First-principles data

[PBE+D3(BJ)] trigonal ordered Hf0.5Zr0.5S2 in P-3m1: average volume per atom = 22 Å3/atom
[r2SCAN] cubic HfSe2 in Pa-3, under an applied pressure of 2 GPa: theoretical bandgap = 0.2 eV [lab value: HfSe2 (P-3m1) at ambient pressure: band gap 1.1 eV]
[GW (G₀W₀@PBEsol)] trigonal ordered GaSe0.25S0.75 in P3m1, biaxially strained by +1.6% in the (0001) plane: theoretical minimum direct band gap = 1.873 eV
[WC] orthorhombic Pb2SnS2Te in Immm, (001) biaxial strain, ε∥ = -4.5%, ε⊥ = 0: theoretical bandgap = 0.0 eV
[PW91] Mo2ReS3Se3, 2D slab, strained -2% along both in-plane axes (remark: doubtful): vacuum work function = 4.0 eV
[PBE+D3(BJ)] trigonal TiSnS4 in P-3m1, biaxially strained by +0.8% in the (0001) plane (remark: doubtful: the gap is so narrow that the bands may be inverted): hole effective mass (harmonic mean over directions) = 0.621 m0
[PET-MAD-S 1.6 (machine-learned potential)] Hf3Ta2NbC6 in C2/m: average volume per atom = 12 Å3/atom
[PET-OMat-S (machine-learned potential)] monoclinic AgBiO2 in C2/m, uniaxial strain ∥ [001]: +2.4%: average volume per atom = 19 Å3/atom
[PBEsol] tetragonal Rh3PtNi2Al6 in P4mm, biaxially strained by -1.5% in the (001) plane: DOS within ~0.4 eV of EF = 0.372 states/eV per atom, total energy per atom referenced to zero strain = 1.949 meV/atom, average in-plane stress (σxx + σyy)/2 (tensile > 0) = -1.851 GPa
[PBEsol] rhombohedral MgTiO3 in R3m (remark: without LO-TO splitting): highest-frequency Γ mode without LO–TO splitting = 719 1/cm [lab value: MgTiO3 (R-3): highest zone-centre phonon 714 cm⁻¹ (powder, 293 K, Raman spectroscopy)]
[PBE] monoclinic ordered Mg0.375Cd0.375Zn0.25S in C2/m: ΔHf = -0.8 eV atom⁻¹
[PET-MAD-S 1.6 (machine-learned potential)] Y3Ga2N5 in C2/m: softest optical mode frequency at q = 0 (negative if unstable) = -252.1 1/cm
[WC] trigonal Pd5CuSn6 in P-3m1: DOS within ~0.4 eV of EF = 0.399 states/eV per atom
[PET-OMat-S (machine-learned potential)] Eu2CoAg in P4/mmm: average volume per atom = 24 Å3/atom
[PBE+D3(BJ)] rhombohedral ordered Al0.5In0.5GaS3 in R3: electron effective mass m* = 0.11 m0
[PBEsol] HfSiO4 in P21: min. Hf–1NN distance = 1.917 angstrom, distance from Hf to its farthest first-shell neighbor = 1.949 angstrom
[LDA] trigonal ordered Sn2.5Ge0.5C2 in P3m1: DOS within ~0.2 eV of EF = 0.330 states/eV per atom
[PBE] CoNi4B2Si in I4/mcm: average volume per atom = 9 Å3/atom
[PW91] CuGaAsBr in I212121, -0.75% uniaxial strain along [100] (remark: doubtful: the gap is so narrow that the bands may be crossed or inverted): theoretical bandgap = 0.1 eV
[PBE] α-quartz SiO2 in P3_221, (0001) biaxial strain, ε∥ = +2.4%, ε⊥ = 0 (remark: doubtful): hole effective mass (harmonic mean over directions) = 3.626 m0
[PBEsol] LuGaO3 in P3m1, -2.4% biaxial strain in the (0001) plane: total energy per atom referenced to zero strain = 13.32 meV/atom, average in-plane stress (σxx + σyy)/2 (tensile > 0) = -7.589 GPa
[PBE] PbSi5C5Sn in Cm: DOS within ~0.4 eV of EF = 0.174 states/eV per atom
[r2SCAN] hexagonal Li2Ag in P6/mmm: softest optical mode frequency at q = 0 (negative if unstable) = -88.91 1/cm
[revPBE] trigonal Cd3Hg3S5Se in P3m1, biaxially strained by -1% in the (0001) plane (remark: doubtful: the gap is so narrow that the bands may be crossed or inverted): theoretical bandgap = 0.1 eV